Simulation summary

tetragonal Sn₂ZnBeAs₄ (I-4); PBEsol; volume: 23.4 Å³/atom
Zn3SSeTe (Imm2); MACE-MPA-0 (machine-learned potential); volume: 24.4 Å³/atom
Li2RuBr6 (R-3); rev-vdW-DF2; volume: 24.3 Å³/atom
orthorhombic ZrPbO₃ (Amm2); PBEsol; volume: 14.5 Å³/atom; vs measured: volume = 14.36 Å³/atom (diffraction)
orthorhombic SnTiPbBaO₆ (Pmmm); r2SCAN+rVV10; volume: 13.1 Å³/atom
orthorhombic HgAgNb₃ (Fmm2); PBEsol; volume: 17.8 Å³/atom
Hf2NiGe2 (C2/m); MACE-MPA-0 (machine-learned potential); volume: 16.7 Å³/atom
cubic SnZrBa₂O₆ (Fm-3m); WC; volume: 14.5 Å³/atom
La3Cu4In4 (I-43m); PBEsol; volume: 22.3 Å³/atom
ZrS2 (Cmc21); r2SCAN+D3(BJ); volume: 23.0 Å³/atom
monoclinic ordered Mg₀.₂₅Hg₀.₂₅Zn₀.₅Se (Cm); r2SCAN+D4; volume: 24.9 Å³/atom
Sc6As5Se (C2/m); HSE06; volume: 20.4 Å³/atom